First-principles data

WMoO6, sheet, +1% uniaxial strain along a shortest lattice vector | rev-vdW-DF2 (remark: doubtful) | electron affinity (EA) 7.31 eV
Ta<sub>2</sub>O<sub>5</sub> in Pmmn, orthorhombic | r²SCAN | mean atomic volume 13.9 Å^3/atom [experiment: Ta2O5 (Pmmm): volume = 12.73 Å³/atom (diffraction)]
TiS in F-43m, cubic | GGA-PBEsol | electronic density of states near the Fermi level (within about 0.2 eV) 1.384 states/eV per atom | average electron speed at the Fermi level 2.529 10⁵ m/s | spin polarization ratio near the Fermi energy 39.33 % | maximum local spin moment 0.455 μB
Na4PbCTe in R3m | HSEsol | computed band gap 1.60 eV